DFT results

InGaO3 in R-3 by MACE-MPA-0 (machine-learned potential) → volume 12 Å^3/atom [experiment: InGaO3 (P63/mmc): volume = 11.42 Å³/atom (diffraction)]
nickel disilicide in Fm-3m, no. 225, (001) in-plane biaxial strain of -1.2% by GFN1-xTB (tight binding) → volume 15 Å^3/atom [experiment: unstrained NiSi2 (Fm-3m): volume = 13.17 Å³/atom (diffraction)]
CsCl-type sodium bromide by PBEsol → volume 24 Å^3/atom [experiment: NaBr (Fm-3m): volume = 26.64 Å³/atom (diffraction)]
BaAl2ZrO6 in P21/m, no. 11, at a pressure of 1.5 GPa by PBEsol → volume 14 Å^3/atom
cubic perovskite CsCdF3 in Pm-3m by PBE → volume 19 Å^3/atom
MgZnO2 in Pmn21, no. 31 by rigid-ion Morse (force field) → volume 12 Å^3/atom
SrSi2 in R-3m by r2SCAN → volume 24 Å^3/atom [experiment: SrSi2 (P4132): volume = 23.26 Å³/atom (diffraction)]
Sn2S3Se in Pmc21, no. 26, -1% axial strain in the [010] direction by PBE+D3(BJ) → volume 23 Å^3/atom
YInN2 in P3m1 by MACE-MPA-0 (machine-learned potential) → volume 14 Å^3/atom
AuSbAsCl in P3m1, no. 156 by PBE+D3(BJ) → volume 23 Å^3/atom
CuPt-ordered GaAlAs2 by SevenNet-0 (machine-learned potential) → volume 24 Å^3/atom
Te2Nb2O9 in Fdd2 by MACE-MPA-0 (machine-learned potential) → volume 16 Å^3/atom
MnFe6Co in P4/mmm, no. 123, (001) in-plane biaxial strain of -1% by PBE → volume 11 Å^3/atom
CdHgSSe in P3m1, no. 156 by PBE+D3(BJ) → volume 27 Å^3/atom
Hf2ZrNbO8 in Amm2, no. 38, (010) in-plane biaxial strain of +1% by PET-OMAD-S (machine-learned potential) → volume 11 Å^3/atom
H-phase Ti2AlN, (10-10) in-plane biaxial strain of +1% by SevenNet-0 (machine-learned potential) → volume 13 Å^3/atom